Simulation summary

compound	space group	case	measured	functional	remark	cell volume per atom [Å3/atom]
paraguanajuatite (Bi₂Se₃)	-	-4.5% uniaxial deformation along [0001]	unstrained Bi2Se3 (R-3m): volume = 28.38 Å³/atom (diffraction)	GFN1-xTB (tight binding)	-	25.3
CuPt-ordered InSb₀.₅As₀.₅	-	-	-	DFT (PBEsol)	-	31.4
MgZn₄Se₂STe₂	Cm	-	-	SevenNet-0 (machine-learned potential)	-	25.8
In₂Ga₃BP₆	Pmm2	-	-	r2SCAN+SOC	-	20.4
Ba₂GeO₄	Fddd	-	-	r2SCAN+rVV10	-	18.2
MgZn₂O₃	Immm	-	-	DFT (r2SCAN)	-	9.6
Hf2TiSe3Te3	P3m1	+4.5% uniaxial strain along [11-20]	-	rVV10	-	28.2
TeO₂	C2	(100) plane strained biaxially by +3%	unstrained TeO2 (P41212): volume = 14.70 Å³/atom (diffraction)	DFT (r2SCAN)	-	16.4
rhombohedral LaAlO3	R-3c	-4.5% biaxial strain in the (0001) plane	unstrained LaAlO3 (R-3c): volume = 11.05 Å³/atom (diffraction)	DFT (r2SCAN)	-	10.2
BaZnIn₃	I4mm	-	-	hybrid DFT (HSE06)	-	27.7
ordered Ga₀.₂Al₀.₈N	Immm	-	-	PET-OMat-S (machine-learned potential)	-	8.7
SrHfF6	Fm-3m	-	SrHfF6 (P21/c): volume = 15.94 Å³/atom (293 K, diffraction)	DFT (r2SCAN)	-	21.6
BaRaPd₂O₆	P3m1	-	-	PBEsol0	-	14.9
ZnS	P42/mnm	-	ZnS (8-layer polytype, P63mc): volume = 19.71 Å³/atom (diffraction)	DFT (PBEsol)	-	20.2
Cd₄HgSeTe₄	R3m	-	-	r2SCAN+rVV10	-	33.3
V₅W₃	Cmmm	-	-	DFT (r2SCAN)	-	14.2
Ca3Y	Pm-3m	-	-	SCAN	-	39.9
In₂Al₂AsP₃	P3m1	-	-	DFT (LDA)	-	23.0
In₂Si₂O₇	C2/m	+1% uniaxial deformation along [001]	unstrained In2Si2O7 (C2/m): volume = 11.89 Å³/atom (300 K, diffraction)	optB86b-vdW	-	12.2
triclinic CaGe₂O₅	-	-	volume = 11.35 Å³/atom (diffraction)	rigid-ion Morse (force field)	doubtful	11.8
Cs2FeF5	P4/mmm	-	-	hybrid DFT (HSE06)	-	22.5
AgSn₄	I4/mmm	-	-	vdW-DF3-opt1	-	25.0
TiNbVW	F4̄3m	under 6 GPa	-	HSEsol+SOC	-	15.0
NaAcSbH	P6̄m2	-1% uniaxial deformation along [0001]	-	hybrid DFT (HSE06)	-	23.3